Formula, Space group, System, Method, Remark, Electron effective mass [m_0], measured
ordered KTa₀.₅Nb₀.₅O₃, C2, -, PBEsol, doubtful, 2.25, -
SnSi₂O₆, C2, "+2% [001] uniaxial strain, lateral dimensions fixed", rev-vdW-DF2, -, 0.56, -
Sn₂PbSrO₆, I4̄2m, -, PBE, -, 0.44, -
ordered Cd₀.₂₅Zn₀.₇₅S₀.₇₅Se₀.₂₅, Cm, "biaxial ε_∥ = +1.6%, (001) plane", PBE, -, 0.13, -
ordered GdGa₀.₅Al₀.₅O₃, R3̄, -, PBEsol+U, -, 0.48, -
Hf2TiGeO8, P2, "+1.5% uniaxial strain along [001], other dimensions held", r²SCAN, doubtful, 1.33, -
ordered Ga₀.₇₅Al₀.₂₅Sb, Pmm2, +1.5% strain applied along the [010] axis, PBEsol, doubtful: the gap is so narrow that the bands may be inverted, 0.02, -
CSiO₄, F222, -, r²SCAN, -, 0.56, -
SbPF₁₀, P1̄, -, PBE+D3, -, 1.25, -
NaOH, R3m, under +0.75% shear between [0001] and [112̄0], AM05, -, 0.44, -
MoW₂O₉, Cmmm, "biaxial ε_∥ = -1.5%, (001) plane", PBEsol, doubtful: the gap is so narrow that the bands may be inverted, 0.22, -
PdNa₂C₂, P3̄m1, "biaxially strained by +2.4% in the (0001) plane, cell otherwise fixed", GLLB-SC, -, 0.32, -
B1 ZnO, -, "biaxial ε_∥ = -1.6%, (001) plane", RPBE, -, 0.21, unstrained ZnO (P63mc): electron mass = 0.3 m_e
ZnSiN₂, R3m, -, PBEsol+D3(BJ), -, 0.24, -
ordered Mo₀.₇₅W₀.₂₅S₂, Imm2, -, r²SCAN, doubtful, 0.57, -
Ruddlesden–Popper Ti₂Sr₃O₇, -, "-2.4% [110] uniaxial strain, lateral dimensions fixed", optB88-vdW, -, 0.61, -